Calculated properties

Experiment gives NaBrO3 (P213) a shear modulus of 16.68 GPa (cubic, single crystal, 298 K, Hill average of single-crystal constants, adiabatic, ultrasonic pulse), a Poisson's ratio of 0.263 (cubic, single crystal, 300 K, Hill average of single-crystal constants, adiabatic, ultrasonic pulse), a C11 of 54.5 GPa (cubic, single crystal, 298 K) and a C12 of 19.1 GPa (cubic, single crystal, 298 K). Within BEEF-vdW, sodium bromate [No. 198] is found to have a shear modulus (isotropic average) of 15.0 GPa, a tensile modulus (isotropic) of 37.2 GPa, an isotropic Poisson's ratio of 0.242, an elastic stiffness coefficient c11 of 44.9 GPa, an elastic stiffness coefficient c12 of 13.7 GPa and an elastic stiffness coefficient c13 of 13.7 GPa. Within revTPSS, CdNa2Ge2Se6 [No. 9] is found to have a formation enthalpy of -0.64 eV/atom. Experiment gives Ba2SiO4 (Pnma) a = 7.513, b = 5.772, c = 10.225 Å (diffraction, on the paper's own axes). orthorhombic barium orthosilicate [No. 62] was studied in revPBE, where its lattice parameter along the a axis equals 7.610 Å, its unit-cell edge length b equals 5.925 Å and its lattice constant c equals 10.525 Å. Measurements on RbClO3 (R3m) find a = 6.092, c = 8.173 Å (KBrO3 type). rubidium chlorate [No. 160] was studied in rVV10, where its lattice parameter along the a axis equals 6.041 Å and its lattice constant c equals 8.093 Å. Experiment gives In2O3 (Ia-3) a band gap of 2.9 eV (bixbyite, direct). bixbyite indium sesquioxide [No. 206] was studied in HSEsol, where its computed min. direct gap equals 2.67 eV. As measured, NiI2 (R-3m) has an ordered moment of 1.6 μB (for Ni, at 4.2 K). Within B3LYP, CdCl2-type NiI2 [R-3m] (remark: it relaxed far from the starting structure) is found to have a m_spin(Ni) of 1.50 Bohr magnetons. In the lab, CuI (F-43m) shows a cohesive energy of 123 kcal/mol, or 2.67 eV per atom (four-coordinate structure). gamma-cuprous iodide (using the r2SCAN-rVV10 relaxed structure) was studied in AFQMC, where its cohesive energy equals 2.84 eV/atom. Within DFT (r2SCAN), tetragonal Heusler SnFeRh2 is found to have a cohesive energy of 5.09 eV/atom. When HoB2 (P6/mmm) is measured, the volume is 11.85 Å³/atom (diffraction). Within revPBE, AlB2-type holmium diboride is found to have a V/N of 12.1 Å^3/atom. When NaMnF3 (Pnma) is measured, the volume is 12.76 Å³/atom (diffraction). Within SCAN, NaMnF3 [Pnma] is found to have a V/N of 12.4 Å^3/atom. As measured, SnZrS3 (Pnma) has a highest zone-centre phonon of 331.5 cm⁻¹ (single crystal, 5 K, Raman). SnZrS3 [No. 62] was studied in RPBE (remark: it relaxed far from the starting structure; without LO-TO splitting), where its maximum zone-center phonon frequency (no LO-TO splitting) equals 314 1/cm. La5Ge3 [No. 193] was studied in hybrid DFT (HSE06), where its V/N equals 30.8 Å^3/atom.